First-principles data

## sodium magnesium arsenide NaMgAs [P4/nmm, No. 129]
HSE results
calculated minimum direct band gap: 1.78 eV

## palladium boride Pd3B [Pnma, No. 62]
r²SCAN results
atomic volume: 13 Å3/atom
measured: volume = 12.49 Å³/atom (diffraction)

## lithium magnesium nitride LiMgN [Pnma, No. 62]
r²SCAN results
bulk modulus K: 104 GPa

## LiScGe [P4/nmm]
r²SCAN results
ρ: 3.85 g/cm^3
E_hull (compound itself excluded from the hull): 48 meV atom⁻¹
cohesive energy of the solid: 3.86 eV per atom
density of states at the Fermi level: 0.30 per eV per atom

## vanadium oxide VO2 [C2, No. 5], (001)-oriented surface
r²SCAN results
surface energy per unit area: 0.6 J m-2

## Ba2Ca2Sb2O [I4/mmm, No. 139]
r²SCAN+rVV10 results
shear modulus μ: 30 GPa
Young's modulus: 73 GPa

## LiBeAs [P4/nmm]
r²SCAN+rVV10 results
ρ: 3.52 g/cm^3
E_hull (compound itself excluded from the hull): -113 meV atom⁻¹
cohesive energy of the solid: 3.43 eV per atom
measured: density = 3.41 g/cm³ (ZrSiS type, single crystal)

## Hg2SnSiAs4 [I-4, No. 82]
r²SCAN+rVV10 results
total magnetic moment per atom: 0.0 μB/atom

## Hf3Mn2Ga6 [Pmmn]
r²SCAN results
atomic volume: 16 Å3/atom
measured: volume = 16.38 Å³/atom (diffraction)

## Co-Al compound Co2Al [P-3m1, No. 164]
r²SCAN results
bulk modulus K: 176 GPa

## Mg-Ni compound Mg2Ni7 [C2/m, No. 12]
GGA-PBEsol results
ρ: 7.06 g/cm^3
E_hull (compound itself excluded from the hull): 49 meV atom⁻¹
density of states at the Fermi level: 1.23 per eV per atom

## Ni2TiIn [Fm-3m]
derived from VASP (r²SCAN) and from the RPA on formation and cohesion (on r²SCAN's orbitals) results
RPA correction to the DFT formation energy: 0.006 eV per atom

## calcium yttrium bismuth oxide Ca2YBiO6 [R3, No. 146]
r²SCAN results
enthalpy of formation: -2.7 eV per atom

## Co-Sn compound CoSn8 [P-62m, No. 189]
PBEsol+DMFT at 600 K with a fixed double counting, paramagnetic results
energy gap from paramagnetic DMFT: 0.0 eV
DMFT mass enhancement: 1.11
Sommerfeld constant per formula unit calculated within DMFT: 13.5 mJ/(mol K²)
largest equal-time local moment ⟨m_z²⟩^(1/2) from dynamical mean-field theory (DMFT): 1.39 Bohr magnetons
maximum single-axis long-lived local moment of the paramagnetic phase from DMFT: 0.17 Bohr magnetons

## yttrium nickel carbide YNiC [P42/mmc, No. 131], compare: mixture
LDA against the same mixture relaxed again results
formation energy with respect to competing phases (LDA): -8 meV atom⁻¹

## wurtzite HgSe, (10-12)-oriented surface
GGA-PBEsol results
surface energy per unit area: 0.2 J m-2

## corundum-type In2O3
r²SCAN results
atomic volume: 13 Å3/atom
measured: volume = 12.61 Å³/atom (diffraction)

## titanium aluminum carbide Ti4AlC3 [P63/mmc, No. 194]
r²SCAN results
shear modulus μ: 149 GPa
Young's modulus: 352 GPa

## Co3Ga2B2 [Cmmm]
r²SCAN results
bulk modulus K: 204 GPa

## titanium silicide Ti2Si [I4/mcm, No. 140]
the RPA on the bulk modulus (on r²SCAN's orbitals) results
bulk modulus in the random-phase approximation: 144.5 GPa

## K2Al2Sb2O7 [P-3m1]
the RPA on the volume (on r²SCAN's orbitals) results
volume in the random-phase approximation: 17.14 Å3/atom
measured: volume = 17.00 Å³/atom (293 K, diffraction)

## Co-Pb compound CoPb2 [I4/mcm, No. 140]
r²SCAN results
atomic volume: 22 Å3/atom

## Co2Ga2Ge [P-3m1]
r²SCAN results
atomic volume: 13 Å3/atom

## silver zirconium telluride Ag3ZrTe4 [P-43m, No. 215]
derived from our DFT code (r²SCAN) and from the RPA on the volume (on r²SCAN's orbitals) results
RPA contraction: 4.3 %

## RuSbS [P21/c, No. 14]
r²SCAN+rVV10 results
atomic volume: 18 Å3/atom

## zinc-blende BeSe [F-43m]
AFQMC on cohesion (with the RPA's size correction) results
AFQMC atomization energy per atom: 4.09 eV per atom
ratio of the correlation contribution to the total cohesive energy: 30 %
measured: cohesive energy = 725 kJ/mol, or 3.76 eV per atom (heats of formation)

## Sc-Fe-Ga compound Sc2Fe3Ga4 [Fmmm, No. 69]
r²SCAN results
shear modulus μ: 46 GPa
Young's modulus: 121 GPa

## iridium germanide IrGe [Pnma, No. 62]
the RPA on formation and cohesion (on r²SCAN's orbitals) results
RPA cohesive energy: 5.87 eV per atom
ΔEf^RPA: -0.317 eV per atom
measured: formation enthalpy = -66.2 kJ/mol (by direct synthesis calorimetry)

## NaInSi2O6 [C2/c]
r²SCAN results
bulk modulus K: 110 GPa
measured: bulk modulus = 109 GPa (single crystal, single-crystal X-ray diffraction in a diamond anvil cell to 7.83 GPa)

## Fe-Ni compound Fe2Ni [Cmcm, No. 63]
r²SCAN results
enthalpy of formation: 0.0 eV per atom

## calcium iron titanium oxide CaFe3Ti4O12 [Im-3, No. 204]
a test of r²SCAN+U's magnetic order (no splitting calculated) results
remark: not an altermagnet
average altermagnetic spin splitting (HSE06): 0.000 eV

## yttrium hafnium fluoride YHfF7 [P21, No. 4]
HSE results
calculated minimum direct band gap: 9.19 eV